First-principles data

crystal  symmetry  case  observed  theory  remark  result
L10 PdPt  -  -  -  DFT (PBE)  -  V/N 15.4 Å³/atom
trigonal CoPtCu(11-20) surface  P3m1  t_film = 5.3 Å  -  r2SCAN meta-GGA  doubtful: it includes the strain energy of another functional's geometry  specific surface energy 1.88 J/m2
orthorhombic BiSbTe3  Immm  As incorporated on the Te sublattice (As(Te)) (next to 4 Bi and 2 Sb), doped with 8.33% arsenic  -  DFT (PBE)  doubtful: differences from other cells or methods may come from unequal k-meshes, smearings or other settings  density of states N(E) averaged over approximately EF ± 0.4 eV 0.625 states/eV per atom
Sn3Se4S2  P-1  sheet, 1 layer  -  PBE+D3(BJ)  -  calculated band gap 1.01 eV
orthorhombic Fe2PtPd  Pmmm  -  -  DFT (PBE)  -  density of states N(E) averaged over approximately EF ± 0.2 eV 0.630 states/eV per atom; Fermi-surface average of vF 4.579 10⁵ m/s; spin polarization ratio near the Fermi energy -46.61 %; largest local spin magnetic moment μ_spin 3.030 μB
beta-antimony tetroxide(100) surface  C2/c  t_film = 8.7 Å  -  LAK  -  work function Φ 7.05 eV
orthorhombic MgSnGe4O6  Pmm2  -  -  r2SCAN+rVV10  -  V/N 14.9 Å³/atom
tetragonal Na4BaS2I2  P4/mmm  Te incorporated on the I sublattice (Te(I)) (4-fold site), doped with 25% tellurium  -  DFT (PBEsol)  -  lattice parameter a 5.119 Å; c 11.46 Å; ⟨dNN⟩ (dopant site, 4-fold coordination) 3.620 Å; lattice volume change on a per-atom basis -0.835 %
PdAs2  Pa-3  -  volume = 17.87 Å³/atom (diffraction)  PET-MAD-S 1.6 (machine-learned potential)  -  V/N 18.5 Å³/atom
tetragonal CdSnS2(110) surface  P4/mmm  t_film = 5.6 Å  -  DFT (PBEsol)  -  work function Φ 4.14 eV
cubic niobium(111) surface  Im-3m  t_film = 10.5 Å  work function = 3.88 eV (bcc, single crystal, (111) face, thermionic emission)  DFT (PBE)  -  work function Φ 3.82 eV
orthorhombic hafnium silicate(010) surface  Cmmm  t_film = 6.5 Å  -  DFT (PBEsol)  -  conduction band minimum below the vacuum level 5.31 eV
monoclinic Ni3Sn4(001) surface  C2/m  t_film = 5.0 Å  -  MACE-MPA-0 (machine-learned potential)  -  specific surface energy 0.80 J/m2
trigonal Al2NP(11-20) surface  P3m1  t_film = 8.6 Å  -  rSCAN  -  conduction band minimum below the vacuum level 3.78 eV
monoclinic Ta2PdSe6  C2/m  -  -  PBE+D3(BJ)  -  mean spacing of neighbouring layers 6.051 Å
monoclinic HfSnO4(100) surface  C2/m  t_film = 10.5 Å  -  HSE06@PBE  -  ionization energy 7.31 eV
monoclinic HfTiTa2Si8  Pm  -  -  r2SCAN meta-GGA  -  lattice parameter a 7.136 Å; lattice parameter b 3.585 Å; c 7.262 Å
orthorhombic-I hafnium oxide(001) surface  Pbca  t_film = 15.1 Å  HfO2 (phase not stated): electron affinity = 2.7 eV  DFT (PBE)  -  conduction band minimum below the vacuum level 3.81 eV
tetragonal ordered Zr0.5Ti0.5O2  I4_1md  -  ZrTiO4 (Pbcn): formation enthalpy = -2024.1 kJ/mol (298 K)  MACE-MPA-0 (machine-learned potential)  -  formation energy from the elements -3.30 eV atom⁻¹
ThCr2Si2-type YIr2Si2(100) surface  -  t_film = 12.0 Å  -  DFT-LDA  -  density of states N(E) averaged over approximately EF ± 0.2 eV 0.506 states/eV per atom
HfTaZrN3  P3m1  O substituting for N (next to 3 Hf and 3 Zr), 16.7% O  -  r2SCAN meta-GGA  -  density of states N(E) averaged over approximately EF ± 0.4 eV 0.345 states/eV per atom
ZnIn2Se4  I-4  neutral In-on-Zn antisite, under -1% of biaxial strain in the (001) plane, 35-atom cell  -  DFT (PBEsol)  -  average nearest-neighbor outward relaxation at the defect site 0.162 Å; largest displacement magnitude among host-lattice atoms 0.163 Å
cubic antiperovskite Ca3SnO  -  -  -  PBEsol+D3  doubtful  GH 52.86 GPa; Young's modulus (Voigt–Reuss–Hill average) 124.2 GPa; C11 127.2 GPa; C12 32.04 GPa; C44 56.70 GPa; isotropic Poisson ratio (VRH) 0.175
rhombohedral GaSbP6(11-20) surface  R3m  t_film = 10.9 Å  -  DFT (PBEsol)  -  mean nearest-neighbour distance 2.292 Å; distance between the top and bottom atomic planes of the slab 10.28 Å; minimum nearest-neighbour distance 2.190 Å